First-principles data

beta-mercury sulfide / r2SCAN+SOC (remark: doubtful: so small a gap may close between the k-points) / calculated band gap 0.0 eV; vs lab value: HgS (F-43m): optical gap = 0.54 eV (film, absorption edge from transmission and reflection)
Be2KBO3F2 (R32, #155), started as R32 / PBEsol (remark: without LO-TO splitting) / highest zone-center phonon frequency 1298 cm-1
Ba2ZrTiO6 (Amm2), +1% uniaxial strain along [100], other dimensions held / LDA (remark: doubtful) / hole mass (harmonic mean over directions) 1.385 m_e
NbScC2 (R-3m, #166) / MACE-MPA-0 (machine-learned potential) (remark: without LO-TO splitting) / highest zone-center phonon frequency 642 cm-1
zincblende zinc sulfide, +0.5% uniaxial strain along [110] / GW (G0W0@PBE) / calculated band gap 3.1 eV; vs lab value: unstrained ZnS (β, zincblende, F-43m): band gap = 3.84 eV
AgAu2Zr5Hf (Fmm2, #42), +3% biaxial strain in the (001) plane / r²SCAN / volume 21 Å³/atom
In2SeS, sheet, +1.2% biaxial strain in its plane / r²SCAN (remark: doubtful) / electron affinity 4.6 eV
VTaN2 (P3m1, #156) / PBE / lowest optical phonon at the zone centre (negative if imaginary) 115.5 cm⁻¹
Sn3Ge5 (P3m1, #156), +0.5% biaxial strain in the (0001) plane / GFN1-xTB (tight binding) / volume 27 Å³/atom
Cd4Hg2SSe5 (P3m1), -1% uniaxial strain along [0001] / LDA / energy relative to the unstrained cell 0.568 meV/atom / uniaxial stress, positive in tension -0.632 GPa
diamond (carbon) / optB88-vdW / volume 6 Å³/atom; vs lab value: volume = 5.67 Å³/atom (diffraction)
Ni2Co2RuSi10 (R3m, #160), +1.2% biaxial strain in the (0001) plane / PET-OMat-S (machine-learned potential) / volume 14 Å³/atom
HgBr (P63mc) / rSCAN (remark: doubtful) / density of states within about 0.2 eV of the Fermi level 0.459 states/eV per atom / mean Fermi velocity 3.542 10⁵ m/s
W5ZrN6 (P-31m, #162), -0.5% uniaxial strain along [1-100] / r²SCAN / density of states within about 0.4 eV of the Fermi level 0.420 states/eV per atom
cubic perovskite potassium tantalate, -4.5% uniaxial strain along [111], other dimensions held / HSE06@PBE / calculated smallest direct gap 4.326 eV; vs lab value: unstrained KTaO3 (Pm-3m): smallest direct gap = 4.15 eV (295 K, spectroscopic ellipsometry)
wurtzite GaN (P63mc) / PBEsol / mean electronic relative permittivity 6.048 / long-wavelength refractive index (mean over directions) 2.459; vs lab value: electronic permittivity = 5.35, refractive index = 2.6 (near the band-gap wavelength)